Within DFT (r2SCAN), Ba2RhHO2 (space group Immm) is found to have a volume of 17 Å³/atom. Experimentally, Ga4GeO8 (C2/m) has a volume of 10.84 Å³/atom (diffraction). α-Ga4GeO8 (space group C2/m) was studied in DFT (r2SCAN), where its volume equals 11 Å³/atom. Zn3WN4 (zinc tungsten nitride) (space group I-42m) was studied in hybrid DFT (HSE06), where its volume equals 12 Å³/atom. In the lab, CuGaO2 (R-3m) shows a volume of 11.32 Å³/atom (diffraction). delafossite CuGaO2 (space group R-3m) was studied in HSEsol, where its volume equals 11 Å³/atom. Within r2SCAN+rVV10, Mg25Sn2As14 (space group P1) is found to have a volume of 24 Å³/atom. Within DFT (r2SCAN), Ti(SO4)(OH)2 (space group P21/c) is found to have a volume of 11 Å³/atom. Within hybrid DFT (HSE06), Pb3Al4O9 (lead aluminum oxide) (space group Cmm2) is found to have a volume of 14 Å³/atom. GaSiTe (space group R-3m) was studied in r2SCAN+D4, where its volume equals 27 Å³/atom. Within DFT (r2SCAN), Ag2CuTaTe4 (silver copper tantalum telluride) (space group P-42m) is found to have a volume of 31 Å³/atom. Within HSE06+D3, Sm2Mg2NiCuBi4 (space group P3m1) is found to have a volume of 27 Å³/atom. LiZnBeAlS4 (space group P21) was studied in DFT (r2SCAN), where its volume equals 18 Å³/atom. Within DFT (r2SCAN), LaAc2GaN3 (lanthanum actinium gallium nitride) (space group R-3m) is found to have a volume of 22 Å³/atom.